Computed values

We ran r²SCAN on Zr5MnSn3 (space group P63/mcm, hexagonal) and found that its theoretical band gap is 0.00 eV.

When beta-BaZn2As2 is calculated with r2SCANh, the theoretical band gap is 0.48 eV. When it is measured, the band gap is 0.23 eV (tetragonal ThCr2Si2-type (beta), ceramic, four-probe dc conductivity).

When Gd2MgSn2 (space group P4/mbm) is calculated with r²SCAN, the theoretical band gap is 0.00 eV.

When thulium tritelluride (TmTe3) (space group Cmcm, orthorhombic) is calculated with optB86b-vdW (remark: 4f levels left out), the theoretical band gap is 0.00 eV.

When Bi3O3(OH)S (space group Cmc21, orthorhombic) is calculated with HSE06, the theoretical band gap is 1.76 eV.

We ran r²SCAN on Eu6TeO12 (space group R-3, rhombohedral) and found that its theoretical band gap is 0.26 eV.

We ran HSE06 on K2HfCd3As4 (space group C222, orthorhombic) and found that its theoretical band gap is 1.05 eV.

When AgPdF3 (space group Imma, orthorhombic) is calculated with HSE06, the theoretical band gap is 3.39 eV.

When KCuMn3S4 (space group Ima2, orthorhombic) (nonmagnetic calculation) is calculated with PBE, the theoretical band gap is 0.00 eV.

When URu3C (space group Pm-3m, cubic) is calculated with r2SCAN+rVV10, the theoretical band gap is 0.00 eV.

When lithium antimonate (LiSbO3) (space group C2/m, monoclinic) is calculated with r2SCAN+U, the theoretical band gap is 3.60 eV.

When Cs2K4BiP (space group P4/mmm) is calculated with HSE06, the theoretical band gap is 1.43 eV.